DFT results

Task: estimate the DFT-PBEsol result for Ni₂Si₂Y [I4/mmm, #139] (biaxially strained by +1.5% in the (001) plane).
Answer: average DOS within approximately ±0.2 eV of the Fermi level 0.575 states/eV per atom, strain energy E_s 4.558 meV atom⁻¹ and mean biaxial stress (tension positive) 3.315 GPa

Q: What does revTPSS give for Fe₂Ni₃Pt₃ [P4mm, #99]?
A: The average DOS within approximately ±0.2 eV of the Fermi level is 0.803 states/eV per atom, the spin polarisation near the Fermi level is -52.52 % and the highest spin magnetic moment among all atomic sites is 3.098 μB.

Q: What does DFT-PBE give for N₃Ti₂Zr [P3̄m1, #164]?
A: The average DOS within approximately ±0.2 eV of the Fermi level is 0.353 states/eV per atom.

Task: estimate the DFT-PBE result for AsHSr₂ [P4/mmm, #123] (biaxially strained by -1% in the (001) plane) (remark: doubtful).
Answer: average DOS within approximately ±0.2 eV of the Fermi level 0.037 states/eV per atom

Task: estimate the DFT-PBEsol result for Si2GeSn [R3m] (-1% uniaxial strain along [11-20]).
Answer: average DOS within approximately ±0.2 eV of the Fermi level 0.069 states/eV per atom, strain energy E_s 0.804 meV atom⁻¹ and uniaxial stress (tension positive) -0.991 GPa

Task: estimate the DFT (r2SCAN) result for CeS₆Sr₂W [P4/mmm, #123] (at the lattice parameters of Ba₂CeWS₆) (remark: doubtful).
Answer: average DOS within approximately ±0.2 eV of the Fermi level 0.505 states/eV per atom

Task: estimate the rVV10 result for alpha-Sn [Fd-3m] (remark: doubtful).
Answer: average DOS within approximately ±0.2 eV of the Fermi level 0.111 states/eV per atom

Task: estimate the DFT-PBE result for Co [Fm3̄m, #225].
Answer: average DOS within approximately ±0.2 eV of the Fermi level 1.140 states/eV per atom, Fermi velocity averaged over the Fermi surface 3.850 10⁵ m/s, spin polarisation near the Fermi level -73.31 % and highest spin magnetic moment among all atomic sites 1.707 μB
Measurements on Co (cubic close-packed (fcc), nanocrystalline, Fm-3m) find an ordered moment of 1.8 μB (film, 21.6 nm, for Co, 300 K, SQUID magnetometry).

Task: estimate the LAK result for Ga₃LaPd₂ [P6/mmm, #191] ((101̄0) plane strained biaxially by +2.4%, remaining dimensions unchanged).
Answer: average DOS within approximately ±0.2 eV of the Fermi level 0.385 states/eV per atom

Q: What does DFT-PBEsol give for PtNi3Si4 [P4mm]?
A: The average DOS within approximately ±0.2 eV of the Fermi level is 0.297 states/eV per atom.

Task: estimate the DFT-PBE result for S₂TeTi₂ [I4₁md, #109] (at the lattice parameters of Ga₂S₂Te).
Answer: average DOS within approximately ±0.2 eV of the Fermi level 1.024 states/eV per atom, spin polarisation near the Fermi level 60.02 % and highest spin magnetic moment among all atomic sites 0.800 μB

Q: What does r²SCAN+D3(BJ) give for a sheet of CuZnAsBr?
A: The average DOS within approximately ±0.2 eV of the Fermi level is 0.228 states/eV per atom.